Within DFT (PBE), ordered Si₀.₅Ge₂.₅N₄ (space group Pm) (+2.4% [010] uniaxial strain) (remark: doubtful) is found to have a hole mass (harmonic mean over directions) of 1.335 m_e and an energy relative to the unstrained cell of 7.758 meV/atom. Within DFT (PBEsol), Ga₂AlAs₃ (space group P3m1) is found to have a theoretical band gap of 0.72 eV. Within r2SCAN meta-GGA, Cd₂TiSnO₆ (space group R3) (biaxial ε∥ = -1%, (0001) plane) is found to have an electron effective mass of 0.36 electron masses. In2GaSb3 (space group I-4m2) was studied in PET-OMat-S+D3(BJ) (machine-learned potential), where its lowest optical phonon at the zone centre (negative if imaginary) equals 35.27 cm⁻¹. Within revPBE, ordered Mg₀.₇₅Cd₀.₂₅O (space group Pm3̄m) is found to have a volume of 11.3 Å³ per atom. Zn4SSeTe2 (space group P3m1) was studied in DFT (PBEsol), where its formation energy equals -0.52 eV per atom. AlCl3 (space group C2/m) (-2% biaxial strain in the (001) plane) was studied in PBE+D3(BJ), where its static dielectric constant equals 5.4. Within r2SCAN+D3(BJ), TaTi₂SnSe₈ (space group P2/m) (external pressure of 4 GPa) is found to have a longest distance from Ta to its first shell of neighbours of 2.577 Å and a change in volume of -8.510 %. Ga₆N₅P (space group P3m1) was studied in MS2, where its density of states within about 0.4 eV of the Fermi level equals 0.038 states/eV per atom. InPS4 (space group I-4) was studied in HSE03, where its theoretical smallest direct gap equals 3.403 eV. In the lab, it shows a band gap of 3.44 eV. YSnPBr (space group R3m) was studied in rVV10, where its density of states within about 0.2 eV of the Fermi level equals 0.717 states/eV per atom and its mean Fermi velocity equals 2.943 10⁵ m/s. Within DFT (PBE), Ge₃HfF₁₀ (space group Pmmm) is found to have a hole mass (harmonic mean over directions) of 1.849 m_e. Within optB88-vdW, ZrTiSn2S8 (space group P2/m) is found to have a density of states within about 0.4 eV of the Fermi level of 0.169 states/eV per atom. TiGeO₄ (space group Cmmm) was studied in DFT (PBEsol) (remark: without LO-TO splitting), where its highest zone-center phonon equals 790 cm⁻¹. ordered Hf₀.₅Zr₀.₅O₂ (space group P4̄m2) was studied in GLLB-SC, where its electron effective mass equals 1.10 electron masses. Within DFT (PBEsol), Fe6PtNi (space group P4/mmm) (+0.75% uniaxial strain along [110]) is found to have a magnetic moment of 2.13 μB per atom.